Crystal & Symmetry & System & Method & V/N [Å³/atom] & measured \\
\hline
MgV2O6 & C2/m & at 16 GPa & DFT-PBEsol & 9.7 & MgV2O6 (C2/m) at ambient pressure: volume = 11.28 Å³/atom (diffraction) \\
HfZrS$_4$ & P$\bar{3}$m1 & - & DFT (LDA) & 20.8 & - \\